Computed values

compound; symmetry; case; method; remark; mean atomic volume [Å^3/atom]; experiment
B1 lanthanum antimonide; -; -2% biaxial strain in the (001) plane; PET-OMat-S (machine-learned potential); -; 33.9; unstrained LaSb (Fm-3m): volume = 34.17 Å³/atom (diffraction)
AlB2P2As; I-4m2; +1% uniaxial strain along [001]; DFT (PBEsol); -; 15.1; -
carbon (C); Fd-3m; -; SCC-DFTB (tight binding); -; 5.6; volume = 5.67 Å³/atom (303 K, diffraction)
rock-salt NaF; Fm-3m; -; DFT (PBEsol); -; 12.5; volume = 12.44 Å³/atom (303 K, diffraction)
HfWTiC; P-6m2; -; PET-OMAD-S (machine-learned potential); -; 14.7; -
Ta; Im-3m; at 4 GPa; EAM (force field); -; 17.7; Ta (Im-3m) at ambient pressure: volume = 18.06 Å³/atom (diffraction)
Zn2CaSb2; P-3m1; -1% biaxial strain in the (0001) plane; SevenNet-l3i5 (machine-learned potential); -; 26.0; unstrained Zn2CaSb2 (P-3m1): volume = 25.50 Å³/atom (diffraction)
ordered Ta0.75Nb0.25C; Cmmm; -; DFT (PBEsol); -; 11.0; -
cubic rubidium sulfide; -; +0.8% biaxial strain in the (001) plane; SevenNet-0 (machine-learned potential); -; 40.6; unstrained Rb2S (Fm-3m): volume = 37.31 Å³/atom (diffraction)
TlSe-type TlInS2; I4/mcm; -; DFT-LDA; -; 24.0; TlInS2 (P63/mmc): volume = 23.63 Å³/atom (diffraction)
rock-salt TiC; Fm-3m; at 6 GPa; MS2; -; 9.9; TiC (Fm-3m) at ambient pressure: volume = 10.13 Å³/atom (diffraction)
palladium (Pd); -; -; r2SCAN meta-GGA; -; 15.0; volume = 14.71 Å³/atom (diffraction)
ordered Mg0.5Zn0.5O; P-4m2; -1.6% biaxial strain in the (100) plane; PW91; -; 12.1; -
chalcopyrite-type LiPN2; -; at 5 GPa; PET-OMat-S (machine-learned potential); -; 9.1; LiPN2 (I-42d) at ambient pressure: volume = 9.31 Å³/atom (diffraction)
beta-cristobalite SiO2; I-42d; +2% biaxial strain in the (001) plane; Vashishta (force field); -; 14.9; unstrained SiO2 (P3221): volume = 13.03 Å³/atom (diffraction)
Zr2Ag; I4/mmm; -; EAM (force field); doubtful: it relaxed to a cell whose proportions differ from the given one's by over 8%; 21.4; volume = 21.08 Å³/atom (diffraction)
hexagonal Li3P; P63/mmc; +1% biaxial strain in the (11-20) plane; PBE+D3; -; 14.4; unstrained Li3P (P63/mmc): volume = 14.63 Å³/atom (167 K, diffraction)
Ag; Fm-3m; -; DFT (PBEsol); -; 16.7; volume = 17.05 Å³/atom (293 K, diffraction)
cesium silver antimony chloride double perovskite; Fm-3m; -; r2SCAN meta-GGA; -; 30.6; volume = 30.32 Å³/atom (213 K, diffraction)
ruthenium (Ru); -; at 9 GPa; GFN1-xTB (tight binding); -; 13.5; Ru (P63/mmc) at ambient pressure: volume = 13.57 Å³/atom (diffraction)
wurtzite zinc sulfide; -; -2% uniaxial strain along [0001]; DFT (PBEsol); -; 19.1; unstrained ZnS (P63mc): volume = 19.81 Å³/atom (diffraction)
face-centered cubic rhenium; -; -; DFT (PBEsol); -; 14.6; Re (P63/mmc): volume = 14.71 Å³/atom (diffraction)
delafossite copper gallium oxide; R-3m; -1.2% biaxial strain in the (0001) plane; PET-OMat-S (machine-learned potential); -; 11.2; unstrained CuGaO2 (R-3m): volume = 11.32 Å³/atom (diffraction)
wurtzite boron phosphide; P63mc; +2.4% biaxial strain in the (11-20) plane; MACE-MPA-0+D3(BJ) (machine-learned potential); -; 11.9; unstrained BP (F-43m): volume = 11.77 Å³/atom (diffraction)